Simulation summary

Sr3Ga2O6 [R3] | hybrid DFT (HSE06) | calculated band gap: 4.53 eV
CdAl4Sb4S [Imm2] | hybrid DFT (HSE06) | calculated band gap: 1.74 eV
CaTiGeO5 [C2/c] | hybrid DFT (HSE06) | calculated band gap: 4.47 eV
Ba4In6O13 [Iba2] | hybrid DFT (HSE06) | calculated band gap: 1.76 eV
AgInMo2O8 [C2] | hybrid DFT (HSE06) | calculated band gap: 1.84 eV; vs measured: AgInMo2O8 (phase not stated): optical gap 2.25 eV (powder, nanostructure, hydrothermal nanosheets, from absorption edge, UV-vis diffuse reflectance)
Ba4SnS5 [R-3m] | r2SCAN+rVV10 | calculated band gap: 1.63 eV
tricalcium aluminate [P1] | hybrid DFT (HSE06) | calculated band gap: 5.73 eV
Ba2TaN3 [C2/c] | DD-RSH-CAM with spin-orbit coupling | calculated band gap: 3.43 eV
InB3O6 [Ibam] | hybrid DFT (HSE06) | calculated band gap: 4.23 eV
Au [Im-3m] | DFT (r2SCAN) | calculated band gap: 0.00 eV; vs measured: Au (Fm-3m): band gap 0 eV (a metal, no gap)
Mg2SCl2 [P-3m1] | hybrid DFT (HSE06) | calculated band gap: 5.13 eV
Ca8Mo15O28(AsO4) [C2] | r2SCAN+U | calculated band gap: 2.77 eV
Rb2MnF8 [Pnma] | r2SCAN+rVV10 | calculated band gap: 0.69 eV
Fe2Ge3O8 [P4332] | hybrid DFT (HSE06) | calculated band gap: 2.52 eV
Zr63Os [Im-3m] | DFT (r2SCAN) | calculated band gap: 0.00 eV
MgHfN2 [I41/amd] | HSEsol | calculated band gap: 1.67 eV
Pb2Zr3O8 [C2/m] | DFT (r2SCAN) | calculated band gap: 3.62 eV
Ba2LaPaO6 [Fm-3m] | hybrid DFT (HSE06) | calculated band gap: 5.02 eV
Cd4Te3Se [I-42m] | r2SCAN+rVV10 | calculated band gap: 1.08 eV
ZrTi2O6 [P-31m] | hybrid DFT (HSE06) | calculated band gap: 4.29 eV
Cu2CoB2O6 [P21/c] | r2SCANh | calculated band gap: 2.14 eV
Zn2TeSe [R3m] | G0W0 with spin-orbit coupling | calculated band gap: 1.65 eV; vs measured: ZnSe0.5Te0.5 (alloy, F-43m): band gap 2.12 eV
gamma-nickel orthosilicate | hybrid DFT (HSE06) | calculated band gap: 4.94 eV
Sc8Ni7CuP8H [Pm], spin-paired calculation | DFT (r2SCAN) | calculated band gap: 0.00 eV